formula, symmetry, case, functional, remark, result, experimental value
NbMoCuAl3, R3m, -, MN15-L, -, density of states within about 0.2 eV of the Fermi energy 0.305 states/eV per atom, -
Pt5Cd, P4/mmm, -, GGA-PBEsol, -, density of states within about 0.2 eV of the Fermi energy 1.282 states/eV per atom, -
CaPd3B, P4mm, sheared by +3% between the [001] and [110] axes, r2SCAN meta-GGA, -, density of states within about 0.2 eV of the Fermi energy 0.342 states/eV per atom; E_strain 0.572 meV/atom; σ_shear 0.382 GPa, -
Fe2P, I4/mcm, -, WC, -, density of states within about 0.2 eV of the Fermi energy 0.667 states/eV per atom; spin polarization near the Fermi level -34.14 %; largest atomic spin magnetic moment 1.510 μ_B, "Fe2P (P-62m): ordered moment 1.7 μB (single crystal, for Fe, 77 K, polarized neutron diffraction at liquid-nitrogen temperature)"
MgPtP, P-6m2, using the MgNiP cell parameters, HSE06 hybrid DFT, -, density of states within about 0.2 eV of the Fermi energy 0.234 states/eV per atom; average Fermi velocity 11.90 10⁵ m/s, -
ScNi2Si2, I4/mmm, -, vdW-DF2, -, density of states within about 0.2 eV of the Fermi energy 0.731 states/eV per atom, -
Na2RuCl6, R-3, using the Na2RuBr6 cell parameters, rVV10+SOC, -, density of states within about 0.2 eV of the Fermi energy 0.684 states/eV per atom; largest atomic spin magnetic moment 1.443 μ_B; maximum absolute local orbital moment 0.268 μ_B, -
Ca3Ag2, P-3m1, -, r2SCAN+SOC, -, density of states within about 0.2 eV of the Fermi energy 0.829 states/eV per atom, -
LaGe5, Immm, -, AM05, -, density of states within about 0.2 eV of the Fermi energy 0.432 states/eV per atom, -
B2 ZrCo, Pm-3m, -, mTASK, not the ground state, density of states within about 0.2 eV of the Fermi energy 0.366 states/eV per atom; average Fermi velocity 6.780 10⁵ m/s; spin polarization near the Fermi level 41.55 %; largest atomic spin magnetic moment 1.726 μ_B, -
Ti3GaC, Pm-3m, -, HSE06 hybrid DFT, -, density of states within about 0.2 eV of the Fermi energy 0.443 states/eV per atom; modulus of rigidity (Hill average) 112.8 GPa; Young's modulus E in the Hill approximation 278.0 GPa; second-order elastic constant C11 369.9 GPa; second-order elastic constant C12 74.64 GPa; second-order elastic constant C44 94.15 GPa, -
Au2AgAl, R-3m, -, BEEF-vdW, -, density of states within about 0.2 eV of the Fermi energy 0.252 states/eV per atom; average Fermi velocity 8.867 10⁵ m/s, -
PtBiTe, Pmn21, using the PtSbTe cell parameters, HISS, -, density of states within about 0.2 eV of the Fermi energy 0.397 states/eV per atom, -
La2Pt3Si, Pmm2, -, GGA-PBEsol, -, density of states within about 0.2 eV of the Fermi energy 0.559 states/eV per atom; modulus of rigidity (Hill average) 26.40 GPa; Young's modulus E in the Hill approximation 73.50 GPa; ħω_p (directional average) 3.535 eV; (ρλ)_avg over directions 18.11 10⁻¹⁶ Ω m²; Poisson's ratio (Voigt–Reuss–Hill average) 0.392, -
Ti2Zn, P63/mmc, -, r2SCAN meta-GGA, "doubtful: a missing or small moment may come from starting with too little spin, or none", "density of states within about 0.2 eV of the Fermi energy 1.542 states/eV per atom; ħω_p (directional average) 3.625 eV; in-plane Drude plasma frequency 3.144 eV; bare c-axis plasma frequency ωp,c 4.434 eV; (ρλ)_avg over directions 8.739 10⁻¹⁶ Ω m²; basal-plane ρλ 10.68 10⁻¹⁶ Ω m²", -
Nb2GaC MAX phase, -, (0001)-plane biaxial strain: +0.75%, r2SCAN+D3(BJ)-ATM+SOC, -, density of states within about 0.2 eV of the Fermi energy 0.428 states/eV per atom; E_strain 1.491 meV/atom; direction-averaged in-plane stress σip (positive for tension) 2.079 GPa, -